Calculated properties

r²SCAN+U ΔSCF, scaled to measurement gives monoclinic Al1 Ca1 Li1 Mg2 N4 Sr1 (#11) a predicted lowest Ce³⁺ 4f → 5d excitation energy of 1.89 eV.
an estimate of Ce³⁺'s light (r²SCAN+U ΔSCF and a learned potential's force constants) predicts that cubic Cs4 F9 Gd2 H3 Na2 (#221) has an estimated ΔE_Stokes(Ce³⁺) of 0.22 eV and an estimated FWHM of each of the two Ce³⁺ emission bands at 300 K of 303 meV.
r²SCAN+rVV10 predicts that monoclinic Al1 Br7 Te1 (#7) has a heat of formation of -0.78 eV per atom.
DFT-r2SCAN predicts that cubic Er4 Ga1 Na3 O32 Pd24 (#204) (remark: 4f moments left out) has a magnetization M of 0.00 μB per atom.
DFT-r2SCAN gives cubic Al2 O7 Si2 (#227) a magnetization M of 0.00 μB per atom.
r²SCAN+U predicts that CuMn2AlO6 (C2/m) has a mean atomic volume of 11.9 A^3/atom.
r²SCAN+rVV10 predicts that monoclinic molybdenum dioxide has a density of 6.51 g cm⁻³, an E_hull (compound itself excluded from the hull) of -63 meV atom⁻¹, an E_coh of 6.06 eV per atom and a DOS(E_F) of 0.16 per eV per atom. As measured, MoO2 (P21/c) has a density of 6.47 g/cm³ (given as specific gravity) and a cohesive energy of 5.9898 eV per atom (monoclinic, 0 K).
DFT-HSE06 gives rhombohedral Sc1 Se3 Tl1 Zn1 (#160) a calculated minimum direct energy gap of 2.20 eV, a calculated band gap in the presence of spin-orbit coupling of 1.38 eV, a density of 6.01 g cm⁻³ and an E_hull (compound itself excluded from the hull) of 25 meV atom⁻¹.
DFT-r2SCAN predicts that the (001) surface of BaAl2Ge2 (Pnma) has a surface energy γ of 0.77 J/m².
DFT-r2SCAN gives hexagonal Cr1 Ir3 (#194) a magnetization M of 0.25 μB per atom.
DFT-r2SCAN predicts that the (31-2) surface of monoclinic Ag2 Ga1 O3 (#12) has a surface energy γ of 0.50 J/m².
r²SCAN+rVV10 predicts that ZnTe (Pa-3) has a bulk modulus B of 50 GPa. As measured, ZnTe (F-43m) has a bulk modulus of 50.9 GPa.
DFT-r2SCAN gives Nb5Ge3 (I4/mcm) a mean formation energy of a set of vacancies of 1.55 eV.
DFT-r2SCAN predicts that hexagonal Ca1 Nb4 O11 (#182) has a magnetization M of 0.00 μB per atom.
DFT-r2SCAN predicts that the (110) surface of orthorhombic Ag2 Bi1 Cu4 O8 (#65) has an OOH adsorption energy (r2SCAN) of 4.25 eV.
DFT-r2SCAN predicts that hexagonal C2 Ga1 Hf3 (#194) has a heat of formation of -0.95 eV per atom.